Simulation summary

Task: estimate the DFT (r2SCAN) result for zinc-blende GaN ((001) biaxial strain, ε∥ = +3%, ε⊥ = 0) (remark: without LO-TO splitting).
Answer: maximum zone-center phonon frequency (no LO-TO splitting) 500 cm⁻¹
Experimentally, unstrained GaN (F-43m) has a highest zone-centre phonon of 552 cm⁻¹.

Task: estimate the DFT (PBE) result for ordered NiGe₀.₅Si₀.₅ in Pmn2₁ (ε_biax = +1.5% in the (001) plane).
Answer: a 3.445 angstrom, b-axis lattice constant 5.421 angstrom, lattice parameter c 5.629 angstrom, density 6.889 g cm⁻³, mean nearest-neighbor separation 2.333 angstrom and distance from germanium to the closest atom in its first coordination shell 2.381 angstrom

Task: estimate the DFT (PBEsol) result for Al1 In2 P3 in I4̄m2.
Answer: mean atomic volume 23.5 Å3/atom

Q: What does PET-OMat-S (machine-learned potential) give for Ag1 In1 Ti2 in P4mm (+2% [100] uniaxial strain, lateral dimensions fixed)?
A: The frequency of the lowest Γ-point optical mode (negative values denote imaginary frequencies) is 104.4 cm⁻¹.

Q: What does DFT (PBEsol) give for H4 Li2 Pd1 in I4/mmm (remark: without LO-TO splitting)?
A: The maximum zone-center phonon frequency (no LO-TO splitting) is 1902 cm⁻¹.

Task: estimate the MS2 result for KNbS3 in R3m.
Answer: formation enthalpy -1.07 eV atom⁻¹

Q: What does PBE+U give for F7 Tl2 V1 Zn1 in Ima2?
A: The a is 10.92 angstrom, the b-axis lattice constant is 8.506 angstrom and the lattice parameter c is 7.792 angstrom.

Q: What does DFT (PBEsol) give for ordered Sn₀.₁₂₅Ge₀.₈₇₅ in P4̄3m?
A: The frequency of the lowest Γ-point optical mode (negative values denote imaginary frequencies) is 59.40 cm⁻¹.

Task: estimate the RPBE result for Ge2BiGa3S8 in C222 (remark: doubtful: it includes the strain energy of another functional's geometry).
Answer: formation enthalpy -0.17 eV atom⁻¹

Task: estimate the GFN1-xTB (tight binding) result for InGa2As3 in P3m1 (remark: without LO-TO splitting).
Answer: maximum zone-center phonon frequency (no LO-TO splitting) 246 cm⁻¹

Q: What does DFT (PBEsol) give for C1 Si1 Sn1 Ta1 in Pmm2 (ε_[001] = -1.5%, uniaxial) (remark: doubtful)?
A: The Fermi-surface average of vF is 2.933 10⁵ m/s.

Task: estimate the DFT (PBEsol) result for Co2 Fe1 Ge8 Ni1 in P4/mmm (at 4 GPa).
Answer: a 5.555 angstrom, lattice parameter c 5.559 angstrom, density 7.874 g cm⁻³, mean nearest-neighbor separation 2.402 angstrom and average Ge-site bond length (4 nearest neighbors) 2.406 angstrom